DFT results

| Formula | Space group | System | measured | Method | Remark | Result |
|---|---|---|---|---|---|---|
| WSSe | P3̄m1 | ordered, space group P3̄m1, 14% unlike pairs | - | GFN1-xTB (tight binding) | - | volume 17.9 Å³ per atom |
| InBP₂ | P4̄m2 | - | - | PET-MAD-S 1.6 (machine-learned potential) | - | Hill-averaged shear modulus GH 55.23 GPa; Young's modulus E in the Hill approximation 141.0 GPa; elastic modulus C11 175.9 GPa; elastic modulus C12 51.01 GPa; elastic modulus C13 74.94 GPa; elastic modulus C33 200.1 GPa |
| MgCdZnS3 | P3m1 | - | - | HSE06@PBE | - | calculated lowest direct bandgap 2.780 eV |
| titanium dioxide | P4₂/nmc | - | TiO2 (tetragonal): band gap 3.1 eV | GW (G0W0 from PBE) | - | calculated energy gap 3.83 eV |
| β-tridymite silica | - | - | volume 15.23 Å³/atom (diffraction) | PET-MAD-S 1.6 (machine-learned potential) | - | volume 16.9 Å³ per atom |
| PbSi3C4 | Cm | - | - | r2SCAN meta-GGA | doubtful: it includes the strain energy of another functional's geometry | formation energy per atom 0.26 eV atom⁻¹ |
| Hg₂SeTe | R3m | - | - | DFT (PBEsol) | - | bulk modulus B0 46 GPa |
| ZrGe₃O₈ | Pmmm | - | - | SevenNet-0 (machine-learned potential) | - | volume 10.7 Å³ per atom |
| ZrTiNbN3 | P3m1 | - | - | DFT (PBEsol) | - | formation energy per atom -1.66 eV atom⁻¹ |
| intermetallic Fe₂PtCo | Pmmm | using the Fe₂PtPd cell parameters | - | r2SCAN+rVV10 | - | magnetic moment 2.07 μ_B/atom |
| Mo₂Se₃Te | P3m1 | (0001) in-plane biaxial strain of +0.75% | - | PBE+D3(BJ) | doubtful | low-frequency dielectric constant 16.4 |
| Pb₄SSeTe₂ | Pmm2 | - | - | PET-MAD-S 1.6 (machine-learned potential) | - | volume 31.7 Å³ per atom |